First-principles data

DFT-PBE run on SnGe2SiO8 [C2/m] (remark: doubtful: it includes the strain energy of another functional's geometry) finished: heat of formation = -1.79 eV/atom
PET-OMat-S (machine-learned potential) run on CSi5 [Imm2] finished: heat of formation = 0.12 eV/atom
DFT-PBE run on Mo3Se4Te2 [P-3m1] (remark: doubtful: it includes the strain energy of another functional's geometry) finished: heat of formation = -0.32 eV/atom
DFT-PBE run on ZrGeO4 [Pmn21] finished: heat of formation = -2.45 eV/atom
PET-OMat-S (machine-learned potential) run on MgAuN [F-43m] finished: heat of formation = 0.33 eV/atom
DFT-PBEsol run on InGa2Al2Sb5 [R3m] finished: heat of formation = -0.09 eV/atom
PBE+D3(BJ) run on Ta2Mo2O11 [R-3m] finished: heat of formation = -2.38 eV/atom
SevenNet-0 (machine-learned potential) run on NaSn2 [I4/mmm] finished: heat of formation = -0.15 eV/atom [experimental value: NaSn2 (C2/m): formation enthalpy -62.75 kJ/mol (298 K, acid solution calorimetry)]
DFT (r2SCAN) run on Eu4HgSnS6 [P-3m1] (remark: doubtful: it includes the strain energy of another functional's geometry) finished: heat of formation = -1.71 eV/atom
DFT (LDA) run on ScSn2BiO6 [P4/mmm] finished: heat of formation = -1.78 eV/atom
MACE-MPA-0 (machine-learned potential) run on BST50 [P4/mmm] finished: heat of formation = -3.26 eV/atom
rev-vdW-DF2 run on MgIn2H8 [P-3m1] finished: heat of formation = 0.14 eV/atom
DFT-PBEsol run on 3C-silicon carbide [F-43m] finished: heat of formation = -0.27 eV/atom [experimental value: formation enthalpy -62.7 kJ/mol (3C, 298 K)]
MACE-MPA-0+D3(BJ) (machine-learned potential) run on AlSi2NbO8 [I-4m2] finished: heat of formation = -2.83 eV/atom
DFT-PBE run on LiZn3SbO6 [R-3c] (remark: doubtful: it includes the strain energy of another functional's geometry) finished: heat of formation = -1.27 eV/atom
PBE+D3 run on AuAlI4 [R-3m] finished: heat of formation = -0.40 eV/atom
DFT-PBEsol run on Ge2AlTaO6 [P4/mmm] finished: heat of formation = -2.06 eV/atom
DFT-PBEsol run on WRu [Fd-3m] finished: heat of formation = 0.14 eV/atom
DFT-PBE run on KNaLi2Se2 [P4mm] finished: heat of formation = -1.18 eV/atom
DFT-PBE run on ZrRuNiSi2 [I-4m2] finished: heat of formation = -0.79 eV/atom
LAK run on WSi [Cmmm] finished: heat of formation = 0.34 eV/atom
PET-OMat-S+D3(BJ) (machine-learned potential) run on Ca3SSe2 [P-6m2] finished: heat of formation = -2.10 eV/atom
DFT-PBEsol run on KTlSnF6 [P3m1] finished: heat of formation = -2.51 eV/atom
DFT-PBE run on Co2Ag3 [R-3m] finished: heat of formation = 0.38 eV/atom